Computed values

| compound | space group | case | functional | remark | result | observed |
|---|---|---|---|---|---|---|
| PTeAsSe2 | Cm | sheet, 2 layers | PBE+D3(BJ) | - | cleaving energy 0.54 J/m^2 | - |
| K3SbSe4 | R3c | As substituting for Sb, 1 in 4 | HSE06@PBE | doubtful | computed largest energy gap near the Fermi level 2.229 eV | - |
| PtNiGeSi | - | (110) film, about 7 Å thick ({110} on the underlying tetragonal axes), with Hf for the outermost Ge | PBE | doubtful | density of states within about 0.2 eV of the Fermi energy 0.325 states/eV per atom | - |
| V2NbB3 | P-3m1, #164 | - | MACE-MPA-0 (machine-learned potential) | - | formation energy per atom -0.46 eV atom⁻¹ | - |
| MgCd3ZnTe5(11-20) slab | R3m, #160 | thickness t = 9.0 Å | SevenNet-0 (machine-learned potential) | - | surface energy σ 0.18 J/m^2 | - |
| Cu4Al3(11-20) slab | R-3m, #166 | thickness t = 6.7 Å | PBEsol | - | average nearest-neighbor distance ⟨d_NN⟩ 2.484 angstrom; height difference between the highest and lowest nuclei in the film 5.710 angstrom; min. internuclear distance 2.384 angstrom | - |
| CoAl2O4 spinel | - | neutral Co antisite on the Al site, simulation box of 28 atoms | AM05 | doubtful | computed largest energy gap near the Fermi level 0.348 eV | CoAl2O4 (Fd-3m): band gap 3.9 eV (powder, nanostructure, diffuse reflectance) |
| HgZnSeTe | Pmm2, #25 | substitutional As on the Te site, sublattice concentration 1/8 | PBE | - | computed highest occupied to lowest unoccupied eigenvalue gap 0.000 eV | - |